DFT results

When VIr3 [I4/mmm, no. 139] is calculated with DFT (PBEsol), the average volume per atom is 13.7 Å^3/atom. In experiments on VIr3 (Pm-3m), the volume is 13.85 Å³/atom (diffraction).

When zinc orthostannate (Zn2SnO4) [Pbam, no. 55] is calculated with DFT (PBEsol), the average volume per atom is 11.5 Å^3/atom.

We ran PET-MAD-S 1.6 (machine-learned potential) on TiV2MoSi8 [Pmm2, no. 25] and found that its average volume per atom is 13.3 Å^3/atom.

We ran PBEsol+U on TiGeSi2O8 [C2, no. 5] and found that its average volume per atom is 14.2 Å^3/atom.

When FePt4Co3 [P-4m2, no. 115] is calculated with SevenNet-l3i5 (machine-learned potential), the average volume per atom is 13.3 Å^3/atom.

We ran DFT (PBEsol) on Si2GeN4 [P2_1/m, no. 11] and found that its average volume per atom is 11.1 Å^3/atom.

When LiBeBO3 [P-1, no. 2] is calculated with DFT (PBEsol), the average volume per atom is 8.5 Å^3/atom. Measurements on it find a volume of 8.54 Å³/atom (293 K, diffraction).

We ran PET-OMAD-S (machine-learned potential) on cubic K2AgSbCl6 and found that its average volume per atom is 28.8 Å^3/atom.

When Ga3PO7 [R3m, no. 160] is calculated with SevenNet-0 (machine-learned potential), the average volume per atom is 11.5 Å^3/atom. As measured, it has a volume of 10.98 Å³/atom (293 K, diffraction).

When PtAg3Cu4 [Cm, no. 8] is calculated with EAM (force field), the average volume per atom is 14.3 Å^3/atom.

When InAlSb2 [I-42d] is calculated with PET-OMat-S (machine-learned potential), the average volume per atom is 33.2 Å^3/atom.

We ran MACE-MPA-0 (machine-learned potential) on KH2OBr2Cl [Pc, no. 7] and found that its average volume per atom is 26.8 Å^3/atom.

We ran DFT (PBEsol) on MoFeP [Pnma] and found that its average volume per atom is 11.9 Å^3/atom.

We ran DFT (PBEsol) on Na6ZnSe4 [P6_3mc, no. 186] and found that its average volume per atom is 24.1 Å^3/atom.

When CoTi [Pm-3m] is calculated with DFT (PBEsol) (remark: doubtful), the average volume per atom is 12.6 Å^3/atom.

We ran DFT (PBE) on AuBi2 [Fm-3m, no. 225] and found that its average volume per atom is 29.6 Å^3/atom.

We ran DFT (PBEsol) on Sc6MgCdC2 [Fm-3m, no. 225] and found that its average volume per atom is 18.8 Å^3/atom.

When ZnCdO2 [P4/mmm] is calculated with MACE-MPA-0 (machine-learned potential), the average volume per atom is 12.1 Å^3/atom.

We ran DFT (PBEsol) on In3GaAs2N2 [Pm, no. 6] and found that its average volume per atom is 19.8 Å^3/atom.

When ordered Sn0.5Si0.5O2 [Pc, no. 7] is calculated with DFT (PBEsol), the average volume per atom is 15.7 Å^3/atom.

When ordered Mg0.875Zn0.125 [P-6m2, no. 187] is calculated with DFT (PBE), the average volume per atom is 21.7 Å^3/atom.

When ideal β-cristobalite GeO2 [Fd-3m] is calculated with DFT (PBE), the average volume per atom is 21.3 Å^3/atom. Measurements on GeO2 (P42/mnm) find a volume of 9.20 Å³/atom (diffraction).

When PbSnSTe [Cm, no. 8] is calculated with DFT (PBEsol), the average volume per atom is 28.2 Å^3/atom.

When InTe [R3m] is calculated with DFT-LDA, the average volume per atom is 34.2 Å^3/atom. As measured, InTe (Fm-3m) has a volume of 29.22 Å³/atom (diffraction).

When KNa2SbS4 [I-42m, no. 121] is calculated with r2SCAN meta-GGA, the average volume per atom is 25.1 Å^3/atom.

We ran PET-OMat-S (machine-learned potential) on SiGe [Cm] and found that its average volume per atom is 22.0 Å^3/atom.

We ran DFT-LDA on 1T-HfSe2 [P-3m1] and found that its average volume per atom is 23.2 Å^3/atom.

We ran PW91 on rock-salt indium(III) nitride [Fm-3m, no. 225] and found that its average volume per atom is 12.9 Å^3/atom. As measured, InN (P63mc) has a volume of 15.39 Å³/atom (diffraction).

When CoNiGe2 [Pmc2_1, no. 26] is calculated with PET-OMat-S (machine-learned potential), the average volume per atom is 13.4 Å^3/atom.

When B8As4BiSb3 [I-4m2, no. 119] is calculated with PET-OMat-S (machine-learned potential), the average volume per atom is 16.4 Å^3/atom.

When Ga3PAs2 [Imm2, no. 44] is calculated with GFN1-xTB (tight binding), the average volume per atom is 23.5 Å^3/atom.

We ran DFT (PBE) on MgZn4SeTe4 [Imm2, no. 44] and found that its average volume per atom is 29.2 Å^3/atom.